AgGeSeS₂ in C2/m, ultrathin sheet, 2 layers | r2SCAN+D3(BJ) | energy of cleavage: 0.34 J m⁻²
intermetallic Sc₂Au₄ZnGa in R3̄m | DFT-PBEsol | density of states within about 0.2 eV of the Fermi energy: 0.462 states/eV per atom
pyrite-type iron(II) fluoride | DFT-r2SCAN | largest on-site spin moment: 3.621 Bohr magnetons; vs measured: FeF2 (P42/mnm): ordered moment = 4.05 μB (for Fe, at a low temperature)
lithium oxide in Fm3̄m, substitutional Ir impurity at the Li site, 1 in 32 | DFT-r2SCAN | lattice constant a: 4.632 angstrom | average distance from the dopant site to its 4 nearest neighbors: 2.225 angstrom | per-atom volume change ΔV/V_0: 3.931 %
scandium gallium aluminum nitride ScGa₃Al₂N₆ in P4̄m2, neutral Ga-on-Al antisite defect, 48-atom cell, from the pure elements | BEEF-vdW (remark: doubtful: it includes the strain energy of another functional's geometry) | defect formation enthalpy ΔH_f: 1.98 eV
ordered PbSe₀.₅Te₀.₅ in Pmmn | DFT-r2SCAN | enthalpy of formation: -0.58 eV atom⁻¹
MgScRhPt in F-43m, (110) surface, 4.5 Å film | PET-MAD-S 1.6 (machine-learned potential) | surface energy σ: 1.52 J m⁻²
scandium titanium nitride Sc₃TiN₄ in Cmmm, neutral Sc vacancy defect (site 2 of 2), 32-atom cell, from the pure elements | DFT-PBEsol | defect formation enthalpy ΔH_f: 6.30 eV
vanadium molybdenum nitride VMoN₂ in P6̄m2, (112̄0)-oriented surface, 5.6 Å film | DFT-HSE06 | density of states within about 0.2 eV of the Fermi energy: 0.388 states/eV per atom
intermetallic BaYBi (100) surface in I4/mmm, 9.8 Å film | MVS | electron work function: 2.95 eV
calcium iridium phosphide CaIrP, (100) surface slab, about 8 Å thick (on the ordered crystal's own axes), with La for the outermost Ca | DFT-HSE06 | density of states within about 0.2 eV of the Fermi energy: 0.431 states/eV per atom
tantalum titanium vanadium carbide Ta₃Ti₂VC₆ in P1̄, neutral H interstitial, 24-atom cell | DFT (LDA) | density of states within about 0.4 eV of the Fermi energy: 0.321 states/eV per atom
intermetallic FeRhCo₂ (100) surface in I4̄m2, 5.4 Å film | r2SCAN+rVV10 | density of states within about 0.2 eV of the Fermi energy: 0.695 states/eV per atom | DOS spin polarization near E_F: -57.79 % | largest on-site spin moment: 3.316 Bohr magnetons
copper manganese bromide CuMnBr₆ in C2/m, neutral Br interstitial, 24-atom cell | rVV10 | density of states within about 0.4 eV of the Fermi energy: 0.519 states/eV per atom | largest on-site spin moment: 2.899 Bohr magnetons
Nb2Mo in I4/mmm, (100) surface, 8.0 Å film | DFT-PBEsol | density of states within about 0.2 eV of the Fermi energy: 1.055 states/eV per atom
Ag2SiSeTe2 in Cmc21, (010) surface, 3.7 Å film | DFT-PBEsol | calculated band gap: 1.40 eV
PtPd6Cu in P4/mmm, Zn substituting for Cu, 1 in 4 | r2SCAN+SOC | density of states within about 0.4 eV of the Fermi energy: 1.289 states/eV per atom
tantalum vanadium nitride Ta₁₆V₂N₉ in C2/m, middle pair | r2SCAN+SOC | density of states within about 0.4 eV of the Fermi energy: 0.398 states/eV per atom | pair interaction energy (negative = attractive): -0.011 eV
ordered LaTe₀.₅Se₀.₂₅S₁.₂₅ in P1 | PET-OMAD-S (machine-learned potential) | volume per atom: 25.4 Å^3/atom
La₃SeS₂ in P3̄m1, neutral S vacancy defect, 24-atom cell | AM05 | density of states within about 0.4 eV of the Fermi energy: 0.625 states/eV per atom
MnSr₂O₃Cl (100) surface in P4/nmm, 5.8 Å film | r2SCAN+rVV10 | ionisation energy: 3.44 eV
ordered Ba₀.₅Sr₁.₅MgS₂Br₂ in Amm2 | PET-MAD-S 1.6 (machine-learned potential) | ω_max(Γ) of the simulation cell: 393.1 cm-1
calcium magnesium ruthenium hydride CaMgRuH₆ in F4̄3m, substitutional Fe impurity at the Ru site, 1 in 4 | MACE-MPA-0 (machine-learned potential) | ΔE_sub: 0.63 eV
strontium calcium germanide SrCaGe in F4̄3m | DFT-PBEsol | stiffness matrix element C44: 14.37 GPa | Poisson's ratio (Hill): 0.255 | isotropic aggregate V_P: 4.214 km s⁻¹ | transverse elastic wave velocity in the polycrystal: 2.416 km s⁻¹ | Debye temperature derived from elastic moduli: 248.5 K
molybdenum arsenide Mo₂As₃ in P2₁/m, (001)-oriented surface, 8.6 Å film | DFT-HSE06 | electron work function: 4.94 eV
Y4PtSe2S in P2/m | mBEEF | density of states within about 0.4 eV of the Fermi energy: 0.550 states/eV per atom
AlIn₂PSb₂ in Cm, neutral P-on-Al antisite defect (next to 2 P and 2 Sb), 36-atom cell, from the pure elements | DFT-HSE06 (remark: doubtful: it includes the strain energy of another functional's geometry) | defect formation enthalpy ΔH_f: 2.26 eV
IrO2 in P42/mnm | DFT-r2SCAN | lattice constant a: 4.506 angstrom | unit-cell edge length c: 3.178 angstrom; vs measured: a = 4.498, c = 3.154 Å (tetragonal)
TaGeSb (100) surface in P4/nmm, 11.1 Å film | DFT (LDA) | electron work function: 4.63 eV
Ag8Cu, (001) film, about 11 Å thick ({311} on the underlying cubic axes), with Au for the outermost Ag | DFT-r2SCAN | electron work function: 4.85 eV
intermetallic WIrCo₂ in Cmcm | MACE-MPA-0 (machine-learned potential) | bulk modulus B: 309 GPa
intermetallic MoCr (110) surface in Pm3̄m, 6.3 Å film | DFT-r2SCAN | surface energy σ: 3.26 J m⁻²